Calculated properties

- rhombohedral InAsTe3 in R3m, rhombohedral: HSE06 theoretical min. direct gap 0.82 eV
- triclinic BiMnO(AsO4) in P-1, triclinic: HSE06 theoretical min. direct gap 3.71 eV, calculated density 6.17 g/cm³, decomposition energy (negative if stable) -29 meV/atom
- Al4SnC4 in P63mc: HSE06 theoretical min. direct gap 2.39 eV, theoretical Eg^SOC 1.42 eV
- BaSrTi2O6 in P4/mmm: HSE06 theoretical min. direct gap 3.50 eV [measured: BaSrTi2O6 (alloy, Pm-3m): smallest direct gap 3.96 eV (film, optical transmittance)]
- tetragonal LiBaSb in P4/nmm, tetragonal: HSE06 theoretical min. direct gap 0.78 eV, theoretical Eg^SOC 0.51 eV
- tetragonal lanthanum silver oxysulfide (LaAgOS) in P4/nmm, tetragonal: HSE06 theoretical min. direct gap 2.41 eV
- orthorhombic Mg2AlSbN4 in Pmn21, orthorhombic: HSE06 theoretical min. direct gap 3.16 eV, theoretical Eg^SOC 3.15 eV, calculated density 4.22 g/cm³, decomposition energy (negative if stable) 31 meV/atom
- CuAs2O6 in C2/m: r²SCAN+U+rVV10 theoretical min. direct gap 2.05 eV, theoretical Eg^SOC 2.03 eV
- Ca3SnTe4 in Cmmm: HSE06 theoretical min. direct gap 2.33 eV, theoretical Eg^SOC 2.21 eV
- tetragonal MgCdZn2S4 in I-4, tetragonal: HSE06 theoretical min. direct gap 3.27 eV
- eulytite-type bismuth germanate: HSE06 theoretical min. direct gap 4.99 eV [measured: band gap 4.1 eV (eulytite, 298 K, approximate)]
- CdIn2S4 in Fd-3m: HSE06 theoretical min. direct gap 2.35 eV, theoretical Eg^SOC 2.22 eV [measured: smallest direct gap 2.62 eV (300 K, absorption), band gap 2.3 eV (thiospinel, powder, UV-vis/NIR diffuse reflectance)]
- GaSbSe3 in Cmc21: r²SCAN+rVV10 theoretical min. direct gap 1.44 eV
- monoclinic copper germanium sulfide: HSE06 theoretical min. direct gap 1.20 eV, theoretical Eg^SOC 1.19 eV [measured: band gap 1.59 eV (exciton photoluminescence)]
- cubic La3Ag3Bi4 in I-43d, cubic: HSE06 theoretical min. direct gap 0.90 eV
- monoclinic InGa2As3 in Cc, monoclinic: r²SCAN+rVV10 theoretical min. direct gap 0.61 eV
- rhombohedral Bi6MoO12 in R-3, rhombohedral: HSE06 theoretical min. direct gap 2.96 eV, theoretical Eg^SOC 2.43 eV
- SmAsO4 in I41/amd: HSE06 (remark: 4f levels left out) theoretical min. direct gap 6.09 eV
- rhombohedral InGaO2 in R32, rhombohedral: HSE06 theoretical min. direct gap 1.59 eV, theoretical Eg^SOC 1.39 eV
- tetragonal SrMn2P2 in I4/mmm, tetragonal: r²SCANh theoretical min. direct gap 1.46 eV, calculated density 4.22 g/cm³, decomposition energy (negative if stable) 23 meV/atom
- tetragonal BaLa2ZnS5 in I4/mcm, tetragonal: HSE06 theoretical min. direct gap 2.30 eV, theoretical Eg^SOC 2.29 eV, calculated density 4.87 g/cm³, decomposition energy (negative if stable) 3 meV/atom
- tetragonal MgHgZn2Se4 in I-4, tetragonal: HSE06+D3 theoretical min. direct gap 2.01 eV, theoretical Eg^SOC 1.88 eV, calculated density 5.74 g/cm³, decomposition energy (negative if stable) 31 meV/atom
- triclinic AsTeSe2 in P1, triclinic: HSE06 theoretical min. direct gap 1.58 eV
- orthorhombic Ca2CdAs2 in Cmc21, orthorhombic: HSE06 theoretical min. direct gap 1.63 eV [measured: band gap 1.0 eV (UV/vis absorption)]